1. orthorhombic Mo1 Nb1 Se8 W2 (Pmm2, no. 25), neutral Se vacancy defect (site 1 of 4), relative to the pure elements, supercell of 24 atoms: rSCAN (remark: doubtful: it includes the strain energy of another functional's geometry) E_f 3.2 eV
2. monoclinic ordered MgGe0.5Si0.5N2 (Pc, no. 7), neutral Ge-on-Si antisite, 32 atoms/cell: revPBE+D3(BJ) calculated largest energy gap near the Fermi level 3.242 eV, calculated gap between the highest occupied and lowest unoccupied levels 3.242 eV
3. cubic CdS (110) (F-43m, no. 216), 10.3-Å-thick slab: DFT (LDA) IP 6.1 eV; vs experiment: CdS (phase not stated): ionisation energy 6.7 eV (single crystal, (110) face, 1x1 surface)
4. NaBaBi (P31m), neutral Na interstitial, 27-atom cell, from the pure elements: PBEsol+D3(BJ) (remark: doubtful: it includes the strain energy of another functional's geometry) E_f 1.1 eV
5. L10 AuAg (101), 14.4-Å-thick slab: PW91 calculated band gap 0.0 eV
6. orthorhombic Nb2 Si8 Ta1 Zr1 (C222, no. 21), neutral Si vacancy defect (next to 3 Nb, 9 Si and 2 Zr), 36 atoms/cell: DFT-PBE density of states within about 0.4 eV of the Fermi energy 0.324 states/eV per atom
7. monoclinic Pd1 S6 Ta2 (C2/m, no. 12): r²SCAN+rVV10 density of states within about 0.4 eV of the Fermi energy 0.100 states/eV per atom
8. bcc In (110), 7.9-Å-thick slab: DFT (r2SCAN) calculated band gap 0.0 eV; vs experiment: bulk In (I4/mmm): band gap 0 eV (a metal, no gap)